[DFT (PBEsol)] Sr3Mn2O8 in #166: V/N = 13.5 Å³/atom
[DFT (PBEsol)] Mg2CdGe3O6 in #8, at 6 GPa: V/N = 12.3 Å³/atom
[DFT (PBEsol)] Cu5FeSe6 in #156, +3% isotropic strain within the (0001) plane: V/N = 19.4 Å³/atom
[GFN1-xTB (tight binding)] In2PAs in #8, under uniaxial strain of +1% in the [100] direction: V/N = 27.3 Å³/atom
[MACE-MPA-0 (machine-learned potential)] Mn3Co6Ga2Si in I4/mmm, +0.5% biaxial strain in the (001) plane: V/N = 11.6 Å³/atom
[PET-MAD-S 1.6 (machine-learned potential)] SnSi3 in #115: V/N = 23.5 Å³/atom
[DFT (PBEsol)] MoReS2Te2 in #44, -1% isotropic strain within the (001) plane: V/N = 21.1 Å³/atom
[SevenNet-l3i5+D3(BJ) (machine-learned potential)] Ba2SrTi3O9 in Pmm2: V/N = 12.7 Å³/atom
[SevenNet-0 (machine-learned potential)] LaSnAlTiO6 in #216: V/N = 11.6 Å³/atom
[DFT (PBEsol)] cubic LaTiO3: V/N = 11.9 Å³/atom; vs experiment: volume = 12.05 Å³/atom (diffraction)
[GFN1-xTB (tight binding)] Ti2VC3 in #71, -0.5% isotropic strain within the (100) plane: V/N = 9.2 Å³/atom
[PET-OMat-S (machine-learned potential)] YRh2 in #227: V/N = 17.9 Å³/atom; vs experiment: volume = 17.29 Å³/atom (diffraction)
[PET-OMAD-S (machine-learned potential)] In2Ga5AlN8 in #156, +1.6% isotropic strain within the (0001) plane: V/N = 12.5 Å³/atom
[CHGNet 0.3.0 (machine-learned potential)] GeSi2N4 in #74, under uniaxial strain of +2.4% in the [100] direction: V/N = 9.2 Å³/atom
[revPBE] HfZrAs4 in #31, -3% isotropic strain within the (100) plane: V/N = 19.2 Å³/atom
[r2SCAN+D3(BJ)] ZrSiC2 in #186, under uniaxial strain of -2.25% in the [0001] direction: V/N = 13.0 Å³/atom
[GFN1-xTB (tight binding)] Ti3GeO8 in #65, -1.2% isotropic strain within the (010) plane: V/N = 9.1 Å³/atom
[DFT-LDA] Zr4Fe6AlSb in #164, antiferromagnetic order between adjacent (0001) planes: V/N = 14.4 Å³/atom
[DFT (r2SCAN)] NiCO3 in R-3c: V/N = 8.9 Å³/atom; vs experiment: volume = 9.05 Å³/atom (diffraction)
[MACE-MPA-0 (machine-learned potential)] Cd2MoC2 in #44: V/N = 18.7 Å³/atom
[DFT (PBEsol)] FeNiB2 in #26: V/N = 7.7 Å³/atom
[DFT (PBE)] Ti4CrN5 in R-3m, at 3 GPa: V/N = 9.3 Å³/atom
[DFT (r2SCAN)] TiMoRu3Co3 in #99, at 6 GPa: V/N = 12.4 Å³/atom
[PBE+D3(BJ)] CuIn in Pm-3m: V/N = 17.0 Å³/atom